First-principles data

PBE+D3(BJ) run on zinc germanium dinitride [P3m1] finished: average volume per atom = 12 Å3/atom [experiment: ZnGeN2 (Pna21): volume 11.40 Å³/atom (diffraction)]
LDA run on Cr2MnSb3 [P-3m1] finished: magnetization M = 1.3 μB per atom
GGA-PBEsol run on TaTi3Zn2Si2 [Cmcm] finished: average volume per atom = 15 Å3/atom
r2SCAN+rVV10 run on plumbous bromide [P3m1] finished: density ρ = 5.784 g/cm³, mean nearest-neighbour (NN) spacing = 3.041 Å, lattice parameter a = 4.409 Å, lattice constant c = 18.78 Å, avg. NN distance at the Br site (3 neighbors) = 3.042 Å [experiment: PbBr2 (orthorhombic, Pnma): density 6.69 g/cm³ (298 K)]
GGA-PBEsol run on Na2CaSnO4 [C2/m], +1.6% biaxial strain in the (010) plane, other dimensions held finished: mean nearest-neighbour (NN) spacing = 2.207 Å, minimum first-shell distance around O = 2.077 Å, longest O–X distance (X = first-shell neighbor) = 2.724 Å
PET-OMat-S (machine-learned potential) run on HfWCN [R3m] finished: compression modulus = 293 GPa
GGA-PBE run on face-centered cubic molybdenum finished: density ρ = 9.966 g/cm³, mean nearest-neighbour (NN) spacing = 2.828 Å, lattice parameter a = 3.999 Å, avg. NN distance at the Mo site (12 neighbors) = 2.828 Å [experiment: Mo (bcc, Im-3m): density 10.22 g/cm³ (293 K)]
PBE+D3(BJ) run on ReSSe [P63mc] finished: lattice parameter a = 3.134 Å, lattice constant c = 12.60 Å, density ρ = 9.207 g/cm³, mean nearest-neighbour (NN) spacing = 2.434 Å
GGA-PBEsol run on CsCl-type AgLi [Pm-3m] finished: average volume per atom = 15 Å3/atom [experiment: volume 15.90 Å³/atom (diffraction)]
r²SCAN run on Fe2PtPd [Cmmm], at a pressure of 8 GPa finished: DOS near EF (about ±0.2 eV) = 0.559 states/eV per atom, ⟨vF⟩ = 4.982 10⁵ m/s, spin polarisation of the electronic states near the Fermi level = -48.62 %, maximum spin magnetic moment on a single atom = 3.122 μ_B
GGA-PBE run on CaLaTi2O6 [Fm-3m], at a pressure of 3 GPa finished: theoretical band gap = 0.0 eV
vdW-DF-cx run on Mo2PtNi [Pmmm], keeping the Fe2PtNi lattice finished: theoretical band gap = 0.0 eV
MACE-MPA-0+D3(BJ) (machine-learned potential) run on AgInSTe [C2], C2 ordering finished: compression modulus = 43 GPa
PBE0 run on RbK2Mn2F7 [I4/mmm], ε_biax = +1% in the (001) plane (remark: not the ground state) finished: magnetization M = 0.8 μB per atom
LDA run on Fe5Co3Pt2 [P4/mmm], ε_biax = -1% in the (001) plane finished: DOS near EF (about ±0.2 eV) = 0.919 states/eV per atom, spin polarisation of the electronic states near the Fermi level = -49.56 %, maximum spin magnetic moment on a single atom = 2.719 μ_B
GGA-PBEsol run on α-tungsten diphosphide, ε_biax = -2% in the (100) plane finished: longest P–X distance (X = first-shell neighbor) = 2.764 Å, out-of-plane strain ε⊥ for the (100) orientation = 1.322 %
GFN1-xTB (tight binding) run on IrNi3Si8 [R-3m], ε_biax = +1.2% in the (0001) plane finished: strain energy = 1.860 meV per atom, average in-plane normal stress (+ tensile, − compressive) = 1.540 GPa
GGA-PBEsol run on YAg2B2C [I4/mmm] finished: density ρ = 7.019 g/cm³, mean nearest-neighbour (NN) spacing = 1.946 Å, lattice parameter a = 3.732 Å, lattice constant c = 11.49 Å, avg. NN distance at the Ag site (4 neighbors) = 2.349 Å
AM05 run on ordered Hf0.25Ti0.75 [Pmmm] finished: average volume per atom = 18 Å3/atom
PET-OMat-S (machine-learned potential) run on Sc2InBi3 [P-6m2] finished: average volume per atom = 30 Å3/atom
PET-OMat-S (machine-learned potential) run on Ru8CuAl7 [I4/mmm] (remark: without LO-TO splitting) finished: maximum zone-center phonon frequency (no LO-TO splitting) = 342 cm-1
optB88-vdW run on monoclinic niobium(IV) telluride [C2/m], at a pressure of 3 GPa finished: total DOS at the Fermi energy = 0.400 states/eV per atom
GGA-PBEsol run on rocksalt lanthanum monophosphide finished: average volume per atom = 27 Å3/atom [experiment: volume 27.18 Å³/atom (diffraction)]
GGA-PBEsol run on Hf3Si3N8 [R3] finished: average volume per atom = 12 Å3/atom
LAK run on dicalcium germanide [P63/mmc] (remark: doubtful: it includes the strain energy of another functional's geometry) finished: formation energy from the elements = -0.5 eV per atom
r²SCAN run on ordered Cd0.5Hg0.5Se0.5Te0.5 [Pmm2], [001], [010] shear strain component = +3.6% finished: mean nearest-neighbour (NN) spacing = 2.720 Å, minimum first-shell distance around Cd = 2.681 Å, longest Cd–X distance (X = first-shell neighbor) = 2.822 Å
GGA-PBEsol run on HfCrNO [R3m] finished: DOS near EF (about ±0.2 eV) = 0.417 states/eV per atom, ⟨vF⟩ = 2.547 10⁵ m/s, spin polarisation of the electronic states near the Fermi level = -95.72 %, maximum spin magnetic moment on a single atom = 1.133 μ_B
MACE-MPA-0 (machine-learned potential) run on silver aluminium oxide [R3m] finished: formation energy from the elements = -2.0 eV per atom
GFN1-xTB (tight binding) run on NiSi2 [I4/mcm], +2.4% biaxial strain in the (001) plane, other dimensions held finished: strain energy = 10.10 meV per atom, average in-plane normal stress (+ tensile, − compressive) = 4.344 GPa
PBEsol+D3(BJ) run on In3AsSb2 [I-4m2] (remark: without LO-TO splitting) finished: maximum zone-center phonon frequency (no LO-TO splitting) = 207 cm-1
GGA-PBEsol run on Cs2CdPbI6 [Fm-3m] finished: electron effective mass = 0.20 m_e
PBE+D3(BJ) run on tetradymite-type Sb2SeTe2, +2% equibiaxial strain in (0001), other strain components zero finished: mean nearest-neighbour (NN) spacing = 3.012 Å, minimum first-shell distance around Se = 3.023 Å, longest Se–X distance (X = first-shell neighbor) = 3.023 Å